DFT results

Compound & Symmetry & Method & Longitudinal velocity of sound [km/s] & Shear wave velocity [km/s] & Debye characteristic temperature [K] & experimental value \\
\hline
CrB-type niobium monoboride & - & BLYP & 8.04 & 4.87 & 702 & Debye temperature 566 K (0 K) \\
B3 aluminum phosphide & - & PBE+D3 & 7.98 & 4.45 & 537 & Debye temperature 687 K (300 K) \\
diamond-cubic Ge & Fd-3m & r²SCAN+D3 & 5.27 & 3.24 & 375 & longitudinal speed of sound 5.18 km/s (293 K), transverse speed of sound 3.207 km/s (cubic, 0 K), Debye temperature 374 K \\
cubic iron germanide & - & DFT-PBE & 5.67 & 3.13 & 444 & Debye temperature 390 K (cubic B20, single crystal, calorimetric, low-temperature specific heat) \\
pyrite iron disulfide & Pa$\bar{3}$, no. 205 & vdW-DF2 & 7.41 & 4.72 & 626 & longitudinal speed of sound 8.4 km/s (pyrite), transverse speed of sound 5.05 km/s (pyrite, mean value for mineral), Debye temperature 645 K (calorimetric, from T^3 region of heat capacity) \\
cubic aluminum & Fm$\bar{3}$m, no. 225 & rev-vdW-DF2 & 6.46 & 3.21 & 421 & longitudinal speed of sound 6.42 km/s (298 K), transverse speed of sound 3080 m/s (mean value), Debye temperature 428 K (fcc) \\
rock-salt magnesium oxide & - & RPBE & 9.19 & 5.69 & 863 & longitudinal speed of sound 9.57 km/s, transverse speed of sound 6.039 km/s (rock salt, 293 K, Hill average of single-crystal constants, resonance), Debye temperature 941 K \\
cubic cadmium oxide & Fm$\bar{3}$m, no. 225 & r²SCAN+D4 & 5.22 & 2.57 & 366 & Debye temperature 450 K \\
chalcopyrite copper indium telluride & - & vdW-DF2 & 3.21 & 1.72 & 174 & longitudinal speed of sound 3.52 km/s (at room temperature, by ultrasonic pulse-echo, on a polycrystal), transverse speed of sound 1.85 km/s (at room temperature, by ultrasonic pulse-echo, on a polycrystal), Debye temperature 195 K (chalcopyrite, calorimetric, 0 K value, low-temperature specific heat) \\
cubic PdIn & Pm$\bar{3}$m, no. 221 & DFT (r2SCAN) & 4.14 & 1.82 & 232 & - \\
rutile CrO2 & P42/mnm & PBE+U & 8.54 & 4.70 & 714 & - \\
zinc-blende AlAs & F-43m & SCAN & 6.06 & 3.49 & 403 & longitudinal speed of sound 5.7 km/s (approximate, derived from GaAs/AlAs superlattice line frequencies with elastic model, along growth axis, Raman folded acoustic phonons), Debye temperature 417 K (cubic, 300 K) \\
LiF & Fm-3m & DFT (r2SCAN) & 7.76 & 4.69 & 771 & longitudinal speed of sound 7.323 km/s (isotropic speed), transverse speed of sound 4.31 km/s, Debye temperature 732 K (calorimetric, low-temperature limit) \\
chalcopyrite copper indium diselenide & I$\bar{4}$2d, no. 122 & r²SCAN+rVV10 & 4.06 & 1.99 & 228 & longitudinal speed of sound 4.143 km/s (polycrystal, 295 K, ultrasonic pulse-echo), transverse speed of sound 2.1 km/s (diamond-like, literature experiment), Debye temperature 243.7 K (polycrystal, from elastic constants, pulse-echo overlap sound velocities) \\
cubic antiperovskite MgNi$_{3}$C & - & DFT-PBE & 6.27 & 2.95 & 431 & Debye temperature 280 K (cubic anti-perovskite) \\
ThCr2Si2-type BaPd$_{2}$As$_{2}$ & - & PBE+D3 & 4.07 & 2.17 & 262 & BaPd2As2 (ThCr2Si2-type tetragonal, I4/mmm): Debye temperature 144 K (single crystal, calorimetric, specific heat) \\
tetragonal diiron arsenide & P4/nmm, no. 129 & rev-vdW-DF2 & 5.01 & 2.20 & 314 & Debye temperature 296 K (polycrystal, calorimetric, low-temperature specific heat) \\
orthorhombic zinc monoantimonide & Pbca, no. 61 & PBE+D3 & 3.85 & 2.17 & 248 & longitudinal speed of sound 3.91 km/s (at room temperature, from ultrasonic elastic constants), transverse speed of sound 2.25 km/s (at room temperature, from ultrasonic elastic constants), Debye temperature 225 K (orthorhombic, 80 K) \\
orthorhombic calcium magnesium silicide & Pnma, no. 62 & r²SCAN+D4 & 7.11 & 4.46 & 515 & - \\
cubic Nb$_{3}$Ir & Pm$\bar{3}$n, no. 223 & DFT (LDA) & 5.75 & 3.01 & 391 & Debye temperature 409 K (A15) \\
Eu2O2(SO4) & C2/c & r²SCAN+D3 & 5.40 & 2.77 & 398 & Debye temperature 360 K (powder, calorimetric, common value for Y, La and Eu compounds, +/-50 K, heat-pulse calorimetry) \\
rhombohedral bismuth telluride & - & DFT-PBEsol & 2.81 & 1.65 & 162 & longitudinal speed of sound 2.8 km/s (polycrystal, 300 K, resonant ultrasound), transverse speed of sound 1.55 km/s (polycrystal, 300 K, resonant ultrasound), Debye temperature 165 K (from elastic constants, ultrasound) \\
L21 Pd$_{2}$HfAl & - & r²SCAN+D3 & 4.39 & 1.51 & 202 & Debye temperature 177 K (cubic Heusler, calorimetric, heat capacity) \\
YNiC2 & Amm2 & revTPSS & 7.17 & 4.20 & 601 & YNiC2 (Cm): Debye temperature 582 K (calorimetric, relaxation calorimetry) \\
full-Heusler Ni$_{2}$ZrSn & - & DFT (LDA) & 5.21 & 2.43 & 328 & Debye temperature 318 K (Heusler) \\
erbium aluminum garnet (Er$_{3}$Al$_{5}$O$_{12}$) & - & vdW-DF-cx & 7.18 & 4.12 & 619 & Debye temperature 630 K \\
LiH & Fm-3m & optB86b-vdW & 10.6 & 7.25 & 1168 & longitudinal speed of sound 10.05 km/s (polycrystal, 298 K, 7Li isotope, ultrasound), transverse speed of sound 6.75 km/s (polycrystal, 298 K, 7Li isotope, ultrasound), Debye temperature 1190 K (calorimetric, 7LiH, low-temperature value) \\
trirutile nickel tantalate & - & vdW-DF3-opt2 & 6.09 & 3.19 & 462 & - \\
orthorhombic rubidium graphite & Fddd, no. 70 & LAK & 9.05 & 5.49 & 356 & Debye temperature 361.9 K (calorimetric, low-temperature calorimetry) \\
cubic MnGa$_{4}$ & Im$\bar{3}$m, no. 229 & AM05 & 5.45 & 3.28 & 422 & Debye temperature 389 K (cubic PtHg4 type, calorimetric, relaxation calorimetry) \\
chalcopyrite CuGaSe2 & I-42d & r²SCAN+D3 & 4.54 & 2.40 & 284 & Debye temperature 275 K (chalcopyrite) \\
SmPd2Al3 & P6/mmm & vdW-DF-cx & 5.44 & 3.05 & 387 & - \\